formula, symmetry, case, method, remark, result, measured
rhombohedral TlFeB2O6, #148, -, HSE06, not the ground state, largest atomic spin magnetic moment 4.239 μ_B, -
tetragonal MnGa2O4, #82, -, mBJ, -, largest atomic spin magnetic moment 4.504 μ_B, "MnGa2O4 (spinel, Fd-3m): ordered moment 3.6 μB (for Mn, Mn2+ on tetrahedral A sites, neutron diffraction)"
orthorhombic CsKFeGeTe4, #23, -, r²SCAN+rVV10, -, largest atomic spin magnetic moment 3.510 μ_B; ΔH_mix relative to K2FeGeTe4 (I-42m) and Cs2FeGeTe4 (I-42m) 12.26 meV/atom, -
rhombohedral BiFeB2O6, #148, in the YFeB2O6 lattice, LDA, -, largest atomic spin magnetic moment 4.164 μ_B, -
CsNdSe2, R-3m, -, r²SCAN0, -, largest atomic spin magnetic moment 3.028 μ_B, -
Sr2CrNbO6, C2/m, at 2 GPa, PBEsol, not the ground state, largest atomic spin magnetic moment 2.329 μ_B, -
monoclinic CoC2N2S2, #12, pressure: 2 GPa, optB88-vdW+U, -, largest atomic spin magnetic moment 2.524 μ_B, "CoC2N2S2 (C2/m) at ambient pressure: ordered moment 3.02 μB (for Co, 1.5 K, neutron powder diffraction)"
rhombohedral FeHfF6, #166, -, LDA+U, -, largest atomic spin magnetic moment 3.717 μ_B, -
cubic Fr2MoAgI6, #225, -, optB88-vdW, -, largest atomic spin magnetic moment 2.522 μ_B, -
MnAl2Te4, I-42m, -, mTASK, -, largest atomic spin magnetic moment 4.592 μ_B, -
tetragonal MnZn3Te4, #111, +1.6% (110) biaxial strain, PBEsol+SOC, -, largest atomic spin magnetic moment 4.210 μ_B; largest magnitude of the atomic orbital moment μ_L 0.032 μ_B, -
Cu2Fe2Te3S, C2, -, HSE06, not the ground state, largest atomic spin magnetic moment 3.172 μ_B, -
rhombohedral CoZnSn2O6, #146, -, HISS, -, largest atomic spin magnetic moment 2.714 μ_B, -
triclinic MnSc2S2Se2, #1, -, LDA, -, largest atomic spin magnetic moment 4.394 μ_B, -
MnCr2S4, P-1, -, vdW-DF2, -, largest atomic spin magnetic moment 3.718 μ_B, "MnCr2S4 (Fd-3m): ordered moment 4.7 μB (for Mn, at 4.2 K, by neutron diffraction)"
rhombohedral Cd2Mn5Te7, #160, in the Cd2Zn5Te7 lattice, HSE06, -, largest atomic spin magnetic moment 4.646 μ_B, -